Computed values

According to PET-OMat-S (machine-learned potential), the Li-Zr-Ta compound LiZrTa [P6₃/mmc, hexagonal] has a volume of 18.0 Å³/atom.
According to PET-OMAD-S (machine-learned potential), paraelectric LiNbO3 [R-3c] (-1.5% biaxial strain in the (11-20) plane) has a volume of 10.4 Å³/atom. When unstrained LiNbO3 (R-3c) is measured, the volume is 10.29 Å³/atom (diffraction).
According to PET-OMat-S (machine-learned potential), ScBa2BiO6 [P4/mmm] (+1.5% biaxial strain in the (001) plane) has a volume of 15.9 Å³/atom.
According to DFT-PBE, ZrTaCSi [P4/mmm, tetragonal] has a volume of 15.1 Å³/atom.
At the r2SCAN+D3(BJ)-ATM level, Sn3S2Se4 [C2/m] shows a volume of 25.5 Å³/atom.
At the PBE+U level, rutile-type vanadium difluoride (+0.5% (001) biaxial strain) shows a volume of 13.4 Å³/atom. As measured, unstrained VF2 (P42/mnm) has a volume of 12.44 Å³/atom (diffraction).
At the DFT (LDA) level, niobium monoarsenide [I4₁md, tetragonal] shows a volume of 16.9 Å³/atom. When it is measured, the volume is 17.39 Å³/atom (diffraction).
At the DFT-PBEsol level, the Co-Pd compound CoPd [R3̄m, rhombohedral] (under 1.5 GPa) shows a volume of 12.6 Å³/atom.
According to SevenNet-l3i5 (machine-learned potential), Al₄MgZnO₈ (aluminum magnesium zinc oxide) [F4̄3m, cubic] (-1% (111) biaxial strain) has a volume of 9.6 Å³/atom.
According to DFT-PBEsol, KMgNiO₆I [P312, trigonal] (+3.6% (0001) biaxial strain) has a volume of 16.0 Å³/atom.
According to GFN1-xTB (tight binding), InAlP2 [P-4m2] (+0.5% uniaxial strain along [110]) has a volume of 23.8 Å³/atom.
At the LAK level, Ba₂HfZrO₆ (barium hafnium zirconium oxide) [Fm3̄m, cubic] (under 3 GPa) shows a volume of 14.7 Å³/atom.
At the DFT-PBEsol level, L12 AuPd₃ [Pm3̄m, cubic] shows a volume of 15.1 Å³/atom.
According to Stillinger-Weber (force field), Zn₂SeTe [P4̄m2, tetragonal] (+1% [110] uniaxial strain) has a volume of 25.7 Å³/atom.
According to DFT-PBE, AgIn4 [Ccce] has a volume of 26.2 Å³/atom.
According to rigid-ion Morse (force field), cuprite (dicopper oxide) has a volume of 13.0 Å³/atom. In experiments on it, the volume is 12.97 Å³/atom (diffraction).
According to DFT-PBEsol, Sr₂AlMnO₅F [Pmmm, orthorhombic] (remark: not the ground state) has a volume of 10.9 Å³/atom.
According to DFT-PBEsol, InGa2As2Sb [P3m1] has a volume of 26.5 Å³/atom.
According to DFT-PBEsol, the Mg-Y-Ni-Cd compound MgY₂NiCd [Cmmm, orthorhombic] has a volume of 22.4 Å³/atom.
According to DFT (r2SCAN), Sn₂WSiO₈ [R3m, rhombohedral] (under 0.5 GPa) has a volume of 26.3 Å³/atom.
According to MACE-MPA-0 (machine-learned potential), CuInO2 [P4mm] has a volume of 13.4 Å³/atom. When CuInO2 (R-3m) is measured, the volume is 13.60 Å³/atom (diffraction).
At the DFT-PBEsol level, fluorite-type Al₂Cu (+3% (001) biaxial strain) shows a volume of 16.3 Å³/atom. As measured, unstrained Al2Cu (I4/mcm) has a volume of 14.96 Å³/atom (diffraction).
At the GFN1-xTB (tight binding) level, GaAl₇P₈ (gallium aluminum phosphide) [R3m, rhombohedral] shows a volume of 21.6 Å³/atom.
According to DFT (LDA), InP₂N₃ [P6/mmm, hexagonal] has a volume of 12.6 Å³/atom.